{"formula": "Y3Te2Se", "sg": "P-3m1", "xc": "MS1", "volume [Å³/atom]": 27.5}
{"formula": "Au2Cu2TiS4", "sg": "I-42m", "case": "on the lattice of Ag2Cu2TiS4", "xc": "GW (G0W0 from r2SCAN)", "calculated lowest direct bandgap [eV]": 1.271}
{"formula": "CuF₂K", "sg": "R3̄m", "xc": "mBJ", "calculated bandgap [eV]": 2.81}
{"formula": "Ta2Nb3Ge", "sg": "R-3m", "xc": "PBEsol", "elastic stiffness coefficient c33 [GPa]": 334.2, "elastic stiffness coefficient c44 [GPa]": 67.25, "unscreened plasma energy averaged over polarisation directions [eV]": 4.076, "in-plane Drude plasma frequency [eV]": 4.132, "Drude plasma energy ħω_p along the c axis [eV]": 3.961, "bulk resistivity × MFP, directional mean [10⁻¹⁶ Ω m²]": 11.99}
{"formula": "BaCu₃Pd₂", "sg": "P6/mmm", "xc": "r²SCAN", "theoretical density [g/cm³]": 8.473, "average distance from each atom to its closest neighbor [angstrom]": 2.693, "length of lattice vector a [angstrom]": 5.417, "c-axis lattice parameter [angstrom]": 4.171, "Pd-site bond length averaged over the 6 nearest neighbours [angstrom]": 2.607}
{"formula": "AuF₆K₂Na", "sg": "Fm3̄m", "xc": "r²SCAN", "volume [Å³/atom]": 15.8}
{"formula": "Cd₃STe₄Zn₂", "sg": "Imm2", "xc": "PBEsol", "harmonic average of the effective mass of holes over crystal directions [m0]": 0.184, "Hill-averaged shear modulus G_H [GPa]": 17.85, "E_VRH [GPa]": 47.65, "Poisson's ratio from the Hill-averaged bulk and shear moduli": 0.335, "longitudinal sound velocity v_l (polycrystalline) [km s⁻¹]": 3.561}
{"formula": "AsIn₄PSb₂", "sg": "Cm", "xc": "r2SCAN+SOC", "volume [Å³/atom]": 30.9}
{"formula": "LaInTe2", "sg": "R3m", "xc": "rSCAN", "calculated bandgap [eV]": 0.82}
{"formula": "Br₂Cl₄Cs₂Hf", "sg": "C2/m", "xc": "AM05", "orientationally averaged electronic relative permittivity ε_r,∞": 3.103, "directionally averaged long-wavelength refractive index": 1.762}
{"formula": "Ge₂MoSi₂W", "sg": "Cm", "xc": "HSE06", "calculated bandgap [eV]": 0.00}
{"formula": "ZrRh2Pd", "sg": "P4/mmm", "xc": "LAK", "formation energy from the elements [eV/atom]": -0.66}
{"formula": "chalcopyrite cadmium tin arsenide", "case": "(110) in-plane biaxial strain of +0.8%", "xc": "HSE06", "volume [Å³/atom]": 28.6}
{"formula": "bismuth sulfide", "sg": "R3̄c", "xc": "r2SCAN+D4", "volume [Å³/atom]": 27.5, "measured": "Bi2S3 (Pnma): volume = 24.91 Å³/atom (diffraction)"}
{"formula": "Ge₂STe", "sg": "Cm", "case": "(100) in-plane biaxial strain of +0.5%", "xc": "LDA", "volume [Å³/atom]": 22.4}
{"formula": "AgPd₄Pt₄", "sg": "I4/mmm", "xc": "rev-vdW-DF2", "density of electronic states g(E) within roughly 0.4 eV on either side of the Fermi level [states/eV per atom]": 1.452}
{"formula": "MoNb₂P₆V₂W", "sg": "R3", "xc": "PBEsol", "formation energy from the elements [eV/atom]": -0.88}
{"formula": "CdCs₂I₆Sn", "sg": "Fm3̄m", "xc": "r²SCAN", "volume [Å³/atom]": 45.4}
{"formula": "ThTlInF6", "sg": "P-6", "case": "-1.5% biaxial strain in the (0001) plane", "xc": "LAK", "calculated lowest direct bandgap [eV]": 2.638}
{"formula": "LuTaN2", "sg": "P63/mmc", "xc": "r²SCAN", "volume [Å³/atom]": 11.5}
{"formula": "Hg₄STe₃", "sg": "P3m1", "xc": "PBEsol+D3(BJ)", "volume [Å³/atom]": 31.1}
{"formula": "AgAl", "sg": "P2/m", "xc": "r²SCAN", "length of lattice vector a [angstrom]": 4.741, "lattice parameter b [angstrom]": 2.884, "c-axis lattice parameter [angstrom]": 7.204, "theoretical density [g/cm³]": 6.823, "average distance from each atom to its closest neighbor [angstrom]": 2.760, "angle between the a and c axes of the conventional cell [deg]": 91.27}
{"formula": "AlAs₄BIn₂", "sg": "R3m", "xc": "HSE06", "volume [Å³/atom]": 23.3}
{"formula": "kesterite Cu2CdGeSe4", "sg": "I-4", "xc": "r²SCAN", "volume [Å³/atom]": 23.2}
{"formula": "CrHf₂N₃", "sg": "Immm", "case": "under biaxial strain of +1.5% in the (001) plane, other dimensions fixed", "xc": "r²SCAN", "magnetic moment [μB/atom]": 0.44}
{"formula": "AuLa₂Rh", "sg": "Amm2", "xc": "PET-MAD-S 1.6 (machine-learned potential)", "Hill-averaged shear modulus G_H [GPa]": 16.61, "E_VRH [GPa]": 45.70, "Poisson's ratio from the Hill-averaged bulk and shear moduli": 0.376, "longitudinal sound velocity v_l (polycrystalline) [km s⁻¹]": 2.974, "speed of sound (shear waves, polycrystal) [km s⁻¹]": 1.325, "elastic Debye temperature θ_D [K]": 151.5}
{"formula": "half-Heusler TiCoAs", "sg": "F-43m", "case": "at 16 GPa", "xc": "PBEsol", "wavenumber of the lowest-lying optical phonon at the Brillouin zone centre (negative if imaginary) [1/cm]": 294.2}
{"formula": "HKSn", "sg": "P2₁/m", "xc": "PBEsol", "harmonic average of the effective mass of holes over crystal directions [m0]": 0.342, "Hill-averaged shear modulus G_H [GPa]": 9.88, "E_VRH [GPa]": 24.60, "Poisson's ratio from the Hill-averaged bulk and shear moduli": 0.245, "longitudinal sound velocity v_l (polycrystalline) [km s⁻¹]": 2.962}
{"formula": "Fe₂InTi₃", "sg": "P4/mmm", "xc": "PBEsol", "volume [Å³/atom]": 14.5}
{"formula": "CZr₆", "sg": "P3̄1m", "xc": "BEEF-vdW", "density of electronic states g(E) within roughly 0.4 eV on either side of the Fermi level [states/eV per atom]": 1.044}
{"formula": "Ca₆HfSe₈", "sg": "Fm3̄m", "xc": "r²SCAN", "formation energy from the elements [eV/atom]": -2.17}
{"formula": "Br₂H₂O₂PbSr", "sg": "Cm", "xc": "HSE06", "mean separation ⟨d⟩ between bromine and its 2 closest neighbors [angstrom]": 2.861}